{"formula": "Ni2Co2FeAl3", "sg": "I4mm", "xc": "DFT-PBE", "density of states within about 0.2 eV of the Fermi level [states/eV per atom]": 0.523, "spin polarisation near the Fermi level [%]": -17.71, "largest spin moment on one atom [μB]": 2.771}
{"formula": "CaF2-type nickel disilicide", "xc": "DFT-r2SCAN", "density of states within about 0.2 eV of the Fermi level [states/eV per atom]": 0.273, "mean Fermi velocity [10⁵ m/s]": 6.672}
{"formula": "NbHf2ZrN4", "sg": "Cmmm", "case": "-1.2% [010] uniaxial strain", "xc": "MACE-MPA-0 (machine-learned potential)", "energy relative to the unstrained cell [meV/atom]": 2.402, "uniaxial stress, positive in tension [GPa]": -5.617}
{"formula": "magnesium oxide", "sg": "P4_2/mnm", "case": "constrained to the ZnO lattice", "experiment": "unstrained MgO (Fm-3m): band gap 7.8 eV", "xc": "DFT (LDA)", "computed band gap [eV]": 3.40}